Calculated properties

compound	symmetry	system	functional	result	observed
Pa2O4S	R-3m, No. 166	-	HSE06	calculated E_g^dir 2.53 eV	-
SrCa2MoO6	R3	no spin	r²SCAN	calculated E_g^dir 2.88 eV	-
NaZnAs	P4/nmm, No. 129	-	r2SCANh	calculated E_g^dir 1.45 eV; density 4.49 g/cm3; decomposition energy (negative if stable) -97 meV per atom	-
OsAl2	I4/mmm, No. 139	-	HSE06	calculated E_g^dir 2.08 eV	-
AuTaCl7	C2, No. 5	-	HSE06	calculated E_g^dir 2.35 eV	-
BaFeCl5	C2/c	-	r²SCAN	calculated E_g^dir 1.20 eV	-
Tl4I3Br	Im-3m, No. 229	-	HSE06	calculated E_g^dir 2.24 eV	-
Sr2TeBr2	P-3m1, No. 164	-	HSE06	calculated E_g^dir 4.09 eV	-
CsNiI3	Pm-3m, No. 221	-	r2SCAN+U	calculated E_g^dir 0.66 eV	CsNiI3 (P63/mmc): optical gap = 1.47 eV (powder, diffuse reflectance)
RbLuCdF6	Imma, No. 74	-	HSE06	calculated E_g^dir 6.32 eV	-
CuCrO4 (cupric chromate)	Cmcm, No. 63	-	r2SCANh	calculated E_g^dir 2.46 eV; density 4.27 g/cm3	-
Li2Mg2GeO5	P21	-	HSE06	calculated E_g^dir 5.39 eV	-
Pb2PdI6	P21/c, No. 14	-	HSE06	calculated E_g^dir 1.72 eV	-
PtTeCl	P-1, No. 2	non-spin-polarized	r2SCAN+D4	calculated E_g^dir 1.42 eV	-
KCr(SO4)2 (anhydrous chrome alum)	P-3, No. 147	-	r2SCAN+U	calculated E_g^dir 3.49 eV	-
Rb2MnSe2	Ibam, No. 72	-	r²SCAN	calculated E_g^dir 2.59 eV	-
PbAuF3	Pnma	-	HSE06	calculated E_g^dir 4.13 eV	-
TlAlO2	Fd-3m, No. 227	-	r²SCAN	calculated E_g^dir 2.88 eV	-
LiMnFeO3	C222, No. 21	-	r2SCAN+U	calculated E_g^dir 2.04 eV	-
KMnF5	P4/mmm, No. 123	-	HSE06	calculated E_g^dir 3.77 eV	-
zinc-blende manganese monotelluride	-	-	HSE06	calculated E_g^dir 2.79 eV	MnTe (zincblende, F-43m): band gap = 3.2 eV (film, s-p bandgap, MBE epilayer, optical reflectance)
YSeCl7	R3	-	HSE06	calculated E_g^dir 3.22 eV	-
La2MnRuO6	R-3	-	r2SCAN+U	calculated E_g^dir 0.44 eV	-
BeCN2	I-42d	-	HSE06	calculated E_g^dir 5.86 eV	-
K2Pt2Zn	Ibam, No. 72	-	PBE	calculated E_g^dir 0.73 eV	-
Li3YSb2	P-3m1, No. 164	-	HSE06	calculated E_g^dir 1.37 eV	-
TlCrS2	R3m, No. 160	-	HSE06+D3	calculated E_g^dir 1.93 eV; density 6.61 g/cm3	-
CsCuMoSe4	I-4, No. 82	-	HSE06	calculated E_g^dir 2.00 eV	-
Sb2O5 (antimonic oxide)	C2/c, No. 15	-	PBE	calculated E_g^dir 0.61 eV	-
GdCu2I5	I4/m	-	r2SCAN+rVV10	calculated E_g^dir 1.30 eV	-
CsAlF4	P4/mmm	-	r2SCAN0	calculated E_g^dir 11.26 eV; density 4.43 g/cm3; decomposition energy (negative if stable) 11 meV per atom	-
Sb2TeSe2	R3m, No. 160	-	HSE06	calculated E_g^dir 0.68 eV	-